Calculated properties

CdZn4S4Se (R3m) was studied in DFT (r2SCAN) (remark: without LO-TO splitting), where its highest phonon wavenumber at q = 0 (without LO–TO splitting) equals 336 cm⁻¹.

Pb4Se3Te (R-3m) was studied in DFT (r2SCAN) (remark: without LO-TO splitting), where its highest phonon wavenumber at q = 0 (without LO–TO splitting) equals 146 cm⁻¹.

Within PET-OMat-S (machine-learned potential), Ir2PtCuAl2 (C2) is found to have a GH of 93.12 GPa, a modulus of elasticity (Hill average) of 242.8 GPa, a ν_VRH of 0.304, an aggregate compressional wave velocity VP of 4.924 km s⁻¹, an aggregate shear-wave velocity VS of 2.615 km s⁻¹ and a Debye temperature ΘD from the average sound velocity of 359.6 K.

Nb3C (Cmcm) was studied in PET-OMat-S (machine-learned potential), where its bulk modulus B equals 218 GPa.

Within hybrid DFT (HSE06), Bi2O3 (bismuth trioxide) (R-3c) is found to have a lowest Γ-point phonon frequency excluding acoustic modes (imaginary reported as negative) of 71.67 cm⁻¹.

Within hybrid DFT (HSE06), PbSnTe2 (R3m) is found to have a theoretical Eg^dir of 1.369 eV.

Within hybrid DFT (HSE06), TaB4 (P63/mmc) is found to have an electronic density of states near the Fermi level (within about 0.2 eV) of 0.193 states/eV per atom.

Ba3Lu4O9 (R32) (-1% (0001) biaxial strain) was studied in r2SCAN+D3(BJ), where its theoretical Eg^dir equals 3.624 eV. Measurements on unstrained Ba3Lu4O9 (R3) find a band gap of 5.64 eV (powder, diffuse reflectance).